Calculated properties

With PBE0, we obtain for GaInN2 (P3m1) a calculated Eg of 2.11 eV. Experiment gives In0.5Ga0.5N (alloy, wurtzite, P63mc) a band gap of 1.75 eV (film, 295 K, optical absorption).